First-principles data

C15 DyMn2 was studied in DFT (r2SCAN), where its V/N equals 19.9 Å3/atom.

Within DFT (r2SCAN), BaAg3Sn (Imma, No. 74) is found to have a V/N of 27.3 Å3/atom.

Within r2SCAN+rVV10, magnesium selenide (MgSe) (I4/m, No. 87) is found to have a V/N of 30.6 Å3/atom.

Within DFT (r2SCAN), CuAgZn2 (P4/mmm, No. 123) is found to have a V/N of 14.0 Å3/atom.

Sr2Ca7 (P-62m, No. 189) was studied in DFT (r2SCAN), where its V/N equals 46.0 Å3/atom.

NaLiAg2Cl4 (Pmn21, No. 31) was studied in r2SCAN+rVV10, where its V/N equals 20.2 Å3/atom.

Within r2SCAN+U, Sr4CoNbO8 (Cmmm, No. 65) is found to have a V/N of 13.4 Å3/atom.

Mn3PdPt12 (P4/mmm, No. 123) was studied in DFT (r2SCAN), where its V/N equals 15.0 Å3/atom.

Within DFT (r2SCAN), Y6IrS4 (Cmcm, No. 63) is found to have a V/N of 22.7 Å3/atom.

half-Heusler VCoSn was studied in DFT (r2SCAN), where its V/N equals 15.9 Å3/atom.

Within r2SCAN+U, Li2FeGaO4 (P2/m, No. 10) is found to have a V/N of 9.0 Å3/atom.

Within DFT (r2SCAN), Ca9Sn5 (R-3, No. 148) is found to have a V/N of 32.1 Å3/atom.

Within DFT (r2SCAN), NiAuGa (C2/m, No. 12) is found to have a V/N of 14.5 Å3/atom.

Within DFT (r2SCAN), BaMg3Pd (Pm-3m, No. 221) is found to have a V/N of 27.6 Å3/atom.

LiBaLaS3 (Pnma, No. 62) was studied in DFT (r2SCAN), where its V/N equals 24.3 Å3/atom.

In the lab, CaLu2O4 (Pnma) shows a volume of 13.29 Å³/atom (diffraction). CaLu2O4 (Fd-3m, No. 227) was studied in DFT (r2SCAN), where its V/N equals 15.0 Å3/atom.

Sr2Ag3Sn5 (Ibam, No. 72) was studied in DFT (r2SCAN), where its V/N equals 26.5 Å3/atom.

CsPCl4 (C2/m, No. 12) was studied in r2SCAN+rVV10, where its V/N equals 33.2 Å3/atom.

Within DFT (r2SCAN), Mg4ScNb3N8 (R-3m) is found to have a V/N of 10.5 Å3/atom.

Within DFT (r2SCAN), MgIr8 (I4/mmm, No. 139) is found to have a V/N of 14.4 Å3/atom.

BaTiV2O8 (P-3m1, No. 164) was studied in DFT (r2SCAN), where its V/N equals 15.6 Å3/atom.

PtAgAu2 (Cm, No. 8) was studied in DFT (r2SCAN), where its V/N equals 16.8 Å3/atom.

Within r2SCAN+U, Mn2NbV3(PO4)6 (P1) is found to have a V/N of 12.6 Å3/atom.

MoGaGe (Fdd2, No. 43) was studied in DFT (r2SCAN), where its V/N equals 15.1 Å3/atom.